Calculated properties

ordered HgS₀.₅Se₀.₂₅Te₀.₂₅ in #156, P3m1-ordered, unlike-pair fraction 40% by MACE-MPA-0 (machine-learned potential) -> volume 31 Å³ per atom
β-PbF₂, under biaxial strain of -3% in the (111) plane by HSE06@PBE -> computed energy band gap 5.6 eV [observed: unstrained PbF2 (Fm-3m): band gap = 5.84 eV (298 K, reflectance)]
Mg₃Sb₂ in #164 by PW91 -> lowest zone-center optical phonon frequency (negative if imaginary) 69.85 cm-1
ordered W₀.₂₅Mo₀.₇₅Te₂ in #187 by rev-vdW-DF2 -> computed energy band gap 0.7 eV